Ir6Zn3ZrAl2 (space group Immm, No. 71), -0.75% biaxial strain in the (100) plane; r2SCAN; lattice constant a: 4.345 Å; lattice constant b: 6.065 Å; lattice constant c: 12.79 Å; density: 14.73 g/cm³; mean distance to the nearest neighbour: 2.586 Å; shortest distance from Zr to its first shell of neighbours: 2.704 Å
BaCo2Ge2 (space group I4/mmm); PBEsol; lattice constant a: 3.963 Å; lattice constant c: 11.97 Å; density: 7.074 g/cm³; mean distance to the nearest neighbour: 2.509 Å [measured: a = 4.086, c = 11.779 Å (X-ray diffraction)]
CoNb (space group P4/mmm); r2SCAN; lattice constant a: 2.770 Å; lattice constant c: 3.606 Å; density: 9.109 g/cm³; mean distance to the nearest neighbour: 2.663 Å; mean distance from Nb to its 12 nearest neighbours: 2.698 Å
Be2Al2Si2P5N (space group P1, No. 1); r2SCAN; lattice constant a: 6.165 Å; lattice constant b: 6.166 Å; lattice constant c: 6.786 Å; density: 2.571 g/cm³; mean distance to the nearest neighbour: 2.044 Å; shortest distance from N to its first shell of neighbours: 1.862 Å
Ag3NbS2Se2 (space group Cmm2); r2SCAN; lattice constant a: 8.457 Å; lattice constant b: 8.861 Å; lattice constant c: 6.124 Å; density: 4.622 g/cm³; mean distance to the nearest neighbour: 2.444 Å; mean distance from Se to its 4 nearest neighbours: 2.597 Å
CaBi2HfO6 (space group R3, No. 146), at 6 GPa; r2SCAN; lattice constant a: 5.842 Å; density: 8.664 g/cm³; mean distance to the nearest neighbour: 2.139 Å; mean distance from the Hf site to its 6 nearest neighbours: 2.086 Å
AuTeH (space group P-1, No. 2); r2SCAN+D3(BJ); lattice constant a: 4.037 Å; lattice constant b: 6.471 Å; lattice constant c: 6.561 Å; density: 7.502 g/cm³; mean distance to the nearest neighbour: 1.982 Å
CsScS2 (space group P63/mmc, No. 194), -1.5% uniaxial strain along [1-100]; HSE06; lattice constant a: 3.839 Å; lattice constant c: 15.88 Å; density: 3.927 g/cm³; mean distance to the nearest neighbour: 2.808 Å; shortest distance from S to its first shell of neighbours: 2.607 Å; longest distance from S to its first shell of neighbours: 2.629 Å
GaAlN2 (space group R-3m, No. 166), at 16 GPa; r2SCAN; lattice constant a: 2.869 Å; lattice constant c: 14.06 Å; density: 6.198 g/cm³; mean distance to the nearest neighbour: 2.015 Å; shortest distance from Al to its first shell of neighbours: 2.000 Å; longest distance from Al to its first shell of neighbours: 2.000 Å
LaCu2Zn2 (space group Fmmm, No. 69); PBEsol; lattice constant a: 5.714 Å; lattice constant b: 5.763 Å; lattice constant c: 10.68 Å; density: 7.494 g/cm³; mean distance to the nearest neighbour: 2.596 Å; mean distance from Zn to its 4 nearest neighbours: 2.493 Å
Zn3S2Te (space group I-4m2, No. 119), +2.4% biaxial strain in the (001) plane; HSE06; lattice constant a: 4.114 Å; lattice constant c: 16.39 Å; density: 4.641 g/cm³; mean distance to the nearest neighbour: 2.438 Å; shortest distance from Te to its first shell of neighbours: 2.614 Å; longest distance from Te to its first shell of neighbours: 2.614 Å
ScPtNiZn (space group F222, No. 22); r2SCAN; lattice constant a: 5.677 Å; lattice constant b: 5.682 Å; lattice constant c: 7.243 Å; density: 10.35 g/cm³; mean distance to the nearest neighbour: 2.704 Å; mean distance from Zn to its 12 nearest neighbours: 2.749 Å